First-principles data

formula & symmetry & case & theory & remark & result & observed \\
\hline
PtIn2GeO6 & R3 & +3.6% [0001] uniaxial strain & DFT-PBEsol & - & energy relative to the unstrained structure 4.706 meV per atom; uniaxial stress σ (positive in tension) 3.749 GPa & - \\
Ga3N2P & R32 & - & rVV10 & doubtful & mh* (harmonic average over directions) 2.289 m₀ & - \\
ordered MgSn0.5Si0.5N2 & I-4 & -4.5% equibiaxial strain in (001), other strain components zero & DFT-r2SCAN & - & mean nearest-neighbour (NN) spacing 1.832 Å; minimum distance from Mg to its nearest neighbors 1.993 Å; first-shell Mg bond distance (max.) 2.024 Å & - \\
Ba6SSe3Te2 & C2/m & - & DFT-PBEsol & - & E_form -1.95 eV per atom & - \\
La2PdNiSb2 & P-6m2 & - & DFT-PBEsol & - & DOS near EF (about ±0.2 eV) 0.567 states/eV per atom; G_Hill 33.37 GPa; polycrystalline Young's modulus (Hill) 88.98 GPa; C11 155.3 GPa; C12 100.6 GPa; C13 59.70 GPa & - \\
RbCdInCl6 & P312 & - & optPBE-vdW & - & E_form -1.52 eV per atom & - \\
SiAsS3 & C2/m & - & DFT (LDA) & - & E_form -0.47 eV per atom & - \\
ScAgMo2O8 & P-3m1 & - & mBEEF & - & calculated VBM–CBM gap 3.51 eV & - \\
Sc6TeSe4 & C2/m & - & DFT-PBEsol & - & cell volume per atom 21.4 Å³/atom & - \\
Sn2MnReO6 & Fm-3m & - & DFT-PBEsol & doubtful & magnetization M 0.17 Bohr magnetons per atom & - \\
CsMg3ZnPAs2 & Pmm2 & - & r2SCAN+rVV10 & - & electron effective mass m* 0.29 m₀ & - \\
Sn2BiAsSe2S3 & Cm & - & DFT-HSE06 & - & calculated VBM–CBM gap 0.00 eV & - \\
TaTiWMo5 & I4mm & - & r2SCAN+SOC & - & DOS near EF (about ±0.2 eV) 0.515 states/eV per atom & - \\
HfO2 (hafnium(IV) oxide) & Pbcn & - & evGW@r2SCAN & - & calculated min. direct gap 7.367 eV & HfO2 (phase not stated): smallest direct gap 5.9 eV \\
Cu3AgTiTe4 & I222 & -1.6% isotropic strain within the (001) plane & DFT-r2SCAN & doubtful & mh* (harmonic average over directions) 0.890 m₀ & - \\
NbO (niobium(II) oxide) & Pm-3m & +0.75% [111] uniaxial strain & PBEsol+DMFT & - & calculated VBM–CBM gap 0.00 eV & unstrained NbO (Pm-3m): band gap 0 eV (a metal, no gap) \\
RaMgSbH & P3m1 & on the lattice of RaMgAsH & DFT-HSE06 & - & calculated VBM–CBM gap 2.37 eV & - \\
ScNiAl2 & Cmcm & - & DFT-PBEsol & - & DOS near EF (about ±0.2 eV) 0.446 states/eV per atom & - \\
Zn2Si2P3Sb & C2 & - & DFT-PBEsol & - & electron effective mass m* 0.26 m₀ & - \\
CoCu8 & I4/mmm & - & DFT-PBEsol & - & magnetization M 0.12 Bohr magnetons per atom & - \\
CoNi3Se4 & P-43m & - & DFT-PBEsol & - & a-axis lattice constant 5.213 Å; density 6.457 g/cc; mean nearest-neighbour (NN) spacing 2.290 Å; minimum distance from Se to its nearest neighbors 2.284 Å; first-shell Se bond distance (max.) 2.333 Å & - \\
C16H12N2O8PtS4 & P-1 & at 2 gigapascals & TM & doubtful & mh* (harmonic average over directions) 9.002 m₀ & - \\
VFe3 & I4/mmm & - & PBEsol+SOC & doubtful & DOS near EF (about ±0.2 eV) 0.746 states/eV per atom; largest local spin magnetic moment μ_spin 2.282 Bohr magnetons; largest magnitude of the atomic orbital moment μL 0.060 Bohr magnetons & - \\
Ti3ZrS3Se5 & Cm & - & r2SCAN+D3(BJ) & - & density 4.617 g/cc; mean nearest-neighbour (NN) spacing 2.491 Å; a-axis lattice constant 24.57 Å; lattice constant b 3.561 Å; lattice constant c 6.161 Å; ∠(a, c) of the conventional cell 104.4 deg & - \\
ZrMn2Cd3 & P4/mmm & - & MACE-MPA-0 (machine-learned potential) & doubtful: it relaxed to a cell whose proportions differ from the given one's by over 8% & cell volume per atom 19.2 Å³/atom & - \\
ZrNbSi & P-62m & - & SevenNet-l3i5 (machine-learned potential) & - & C44 49.25 GPa; Poisson's ratio (Voigt–Reuss–Hill average) 0.367; polycrystalline longitudinal elastic wave velocity vl 5.635 km/s; speed of sound (shear waves, polycrystal) 2.583 km/s; elastic-constant Debye temperature TD 329.6 K & - \\
BaZn2Si & Cmcm & - & DFT-r2SCAN & - & bulk modulus B 50 GPa & - \\
C16H15 & P-1 & at 2 gigapascals & rVV10 & - & cell volume per atom 7.8 Å³/atom & - \\
Ag2Au5 & R-3m & - & DFT-r2SCAN & - & DOS near EF (about ±0.2 eV) 0.267 states/eV per atom & - \\
VSn2S6 & C2/m & - & r2SCAN+D3(BJ) & - & cell volume per atom 21.5 Å³/atom & - \\
Sr2ZrPtO6 & I4/m & - & WC & - & E_form -2.64 eV per atom & - \\
Ni2Au & P-3m1 & using the Rh2Au cell parameters & DFT-r2SCAN & - & polycrystalline longitudinal elastic wave velocity vl 3.100 km/s; speed of sound (shear waves, polycrystal) 1.540 km/s; elastic-constant Debye temperature TD 208.3 K & - \\